First-principles data

Crystal  Symmetry  Case  Method  Remark  Result  observed
PbCd₅S₂Se₄  Cm  -0.75% uniaxial strain along [010]  r2SCAN meta-GGA  -  cell length a 18.95 Å; b lattice parameter 4.275 Å; cell parameter along the c axis 8.741 Å; ρ_calc 5.476 g/cc; mean nearest-neighbor separation 2.617 Å; minimum first-shell distance around Cd 2.523 Å  -
SnZr₂GeO₈  Pmm2  -  SevenNet-0 (machine-learned potential)  -  lowest Γ-point phonon frequency excluding acoustic modes (imaginary reported as negative) -156.8 cm^-1  -
Ga2SeS  -  sheet  DFT-LDA  -  theoretical minimum vertical band gap 2.351 eV  -
InGaPAs  R3m  -0.75% biaxial strain in the (0001) plane  DFT-LDA  -  strain energy 1.254 meV/atom; mean in-plane stress σ∥ (positive = tensile) -1.107 GPa  -
Ga₂TiO₅  C2/c  -  DFT (PBE)  -  minimum first-shell distance around O 1.882 Å; maximum distance from O to its first-shell neighbors 2.111 Å  -
L12 LaPd3  Pm-3m  -2% biaxial strain in the (001) plane  DFT (PBE)  without LO-TO splitting  highest Γ-point phonon frequency 163 cm^-1  -
GaAl₂P₂As  P3m1  -  DFT-LDA  -  hole effective mass (harmonic mean over directions) 0.214 m₀  -
Mg6CoNi2  P2  +1% biaxial strain in the (001) plane  DFT (PBEsol)  -  cell length a 5.172 Å; b lattice parameter 13.23 Å; cell parameter along the c axis 5.099 Å; ρ_calc 3.537 g/cc; mean nearest-neighbor separation 2.618 Å; minimum first-shell distance around Co 2.549 Å  -
HfSiC₂  P6₃mc  -  r²SCAN+rVV10  -  average volume per atom 13.0 Å3/atom  -
fluorite-type LuH₂  Fm3̄m  -  DFT-LDA  -  average volume per atom 9.9 Å3/atom  volume = 10.62 Å³/atom (diffraction)
Mn₃Ta₄O₁₂F₂  R3̄m  -  PBE+U  -  cell length a 7.391 Å; cell parameter along the c axis 17.85 Å  -
Mg₃CdZn₄O₈  Pm  -  r²SCAN+D3(BJ)  -  electron band mass 0.25 m₀  -
SbNbAs₂I₂  P6̄m2  -  PBE+D3(BJ)  -  near-Fermi-level density of states (DOS, window half-width ≈ 0.2 eV) 0.644 states/eV per atom  -
zinc-blende BP  F4̄3m  -  CHGNet 0.3.0 (machine-learned potential)  without LO-TO splitting  highest Γ-point phonon frequency 508 cm^-1  highest zone-centre phonon = 794 cm⁻¹ (zinc blende, 300 K, Raman scattering)
PbGe₁₅  P3m1  -  r2SCAN meta-GGA  -  near-Fermi-level density of states (DOS, window half-width ≈ 0.4 eV) 0.076 states/eV per atom  -
HfTiS₄  P4̄m2  at 12 GPa  DFT (PBE)  -  theoretical band gap Eg 0.17 eV  -
ZrSi₃O₈  P4̄m2  +3% biaxial strain in the (001) plane  rigid-ion Morse (force field)  -  strain energy 9.640 meV/atom; mean in-plane stress σ∥ (positive = tensile) 2.482 GPa  -
Mn₂ZrTiO₆  R3  -  SevenNet-0 (machine-learned potential)  not the ground state  average volume per atom 11.9 Å3/atom  -
ZnAl2O4 spinel  Fd-3m  -3% biaxial strain in the (001) plane  DFT (PBE)  -  ρ_calc 4.585 g/cc; mean nearest-neighbor separation 1.907 Å; minimum first-shell distance around O 1.899 Å; maximum distance from O to its first-shell neighbors 1.957 Å; out-of-plane strain ε⊥ for the (001) orientation 3.238 %  unstrained ZnAl2O4 (gahnite, Fd-3m): density = 4.55 g/cm³
CrMnB₈  C2/m  +2.4% uniaxial strain along [100]  DFT (PBE)  -  cell length a 7.349 Å; b lattice parameter 2.888 Å; cell parameter along the c axis 7.121 Å; ρ_calc 4.294 g/cc; mean nearest-neighbor separation 1.800 Å; minimum first-shell distance around B 1.729 Å  -
bcc Cu  -  -  DFT (PBEsol)  -  ρ_calc 9.177 g/cc; mean nearest-neighbor separation 2.463 Å; cell length a 2.844 Å; minimum distance from Cu to any other atom 2.463 Å  Cu (fcc, Fm-3m): density = 8.9 g/cm³
VCrSi2  P21  -  vdW-DF  without LO-TO splitting  highest Γ-point phonon frequency 457 cm^-1  -
ZrTi₂Nb₂N₅  R3m  -  AM05  -  near-Fermi-level density of states (DOS, window half-width ≈ 0.2 eV) 0.437 states/eV per atom  -
Ga2Al2N3P  Pmm2  -  PET-OMAD-S (machine-learned potential)  -  lowest Γ-point phonon frequency excluding acoustic modes (imaginary reported as negative) 111.4 cm^-1  -
NiAgIr2  P4mm  -  SevenNet-0 (machine-learned potential)  -  Voigt–Reuss–Hill shear modulus 60.98 GPa; aggregate Young's modulus Y (VRH) 165.1 GPa; single-crystal elastic constant C11 320.9 GPa; single-crystal elastic constant C12 72.06 GPa; single-crystal elastic constant C13 168.5 GPa; single-crystal elastic constant C33 228.7 GPa  -
Pb3HfTi2O9  Pmm2  -  DFT (PBEsol)  -  E_form -2.49 eV/atom  -
Hf₃ZrTiN₅  Imm2  -  r2SCAN meta-GGA  -  average volume per atom 11.3 Å3/atom  -
CuBiOTe  P4/nmm  -1.5% uniaxial strain along [001]  DFT (PBE)  -  cell length a 4.077 Å; cell parameter along the c axis 9.596 Å; ρ_calc 8.664 g/cc; mean nearest-neighbor separation 2.520 Å; minimum first-shell distance around Bi 2.375 Å; maximum distance from Bi to its first-shell neighbors 2.375 Å  unstrained CuBiOTe (tetragonal layered, P4/nmm): a = 4.038, c = 9.518 Å (XRD refinement)
LiAg7O4  R-3m  -  r2SCAN meta-GGA  -  average volume per atom 17.1 Å3/atom  -
FeMnSSe  R3m  -2.4% biaxial strain in the (10-10) plane  DFT (PBEsol)  -  average volume per atom 14.0 Å3/atom  -
IrPt  R3̄m  +1.5% biaxial strain in the (10-10) plane  WC  -  near-Fermi-level density of states (DOS, window half-width ≈ 0.2 eV) 1.413 states/eV per atom; mean Fermi speed 4.575 10⁵ m/s  -
MnFePt₃Ni₃  P4̄m2  -  DFT (PBE)  -  magnetization M 1.25 μ_B/atom  -